crystal  symmetry  system  measured  functional  remark  result
In2BSbAs2  Imm2  -  -  PET-OMat-S (machine-learned potential)  -  G_VRH 32.58 GPa; Young's modulus E in the Hill approximation 82.06 GPa; VRH Poisson's ratio 0.260; empirical Vickers hardness estimate 4.919 GPa; polycrystalline longitudinal elastic wave velocity vl 4.233 km s⁻¹; isotropic aggregate VS 2.412 km s⁻¹
Bi5SbTe9  -  sheet, +1% biaxial strain in its plane  -  PBEsol  -  electron affinity (EA) 4.59 eV
CdGeNSb  P3m1  -  -  PET-OMat-S (machine-learned potential)  -  mean atomic volume 22.9 Å^3/atom
Hf3Zr2S10  -  2D sheet  -  PBEsol  -  electron affinity (EA) 5.29 eV
In2AlN2As  P3m1  -  -  SevenNet-0 (machine-learned potential)  doubtful: the cell is unstable against strain in DFT  C11 137.4 GPa; C12 68.87 GPa; C13 36.20 GPa; C33 75.34 GPa; C44 -2.10 GPa
wurtzite SiGe  -  -  -  GW (G₀W₀@PBE)  -  computed lowest direct band-gap energy E_dir 1.051 eV
Ga4AlAsPSb3  Cm  -  -  r2SCAN  -  effective mass of electrons 0.19 m₀
B20 iron monosilicide  -  uniaxial [001] strain of +0.8%  unstrained FeSi (P213): smallest direct gap = 0.08 eV (single crystal, 4.2 K, infrared reflectivity and THz spectroscopy)  GW (G₀W₀@PBEsol)  doubtful: the step to a band edge, which was taken from another method's bands, may not hold here  computed lowest direct band-gap energy E_dir 0.174 eV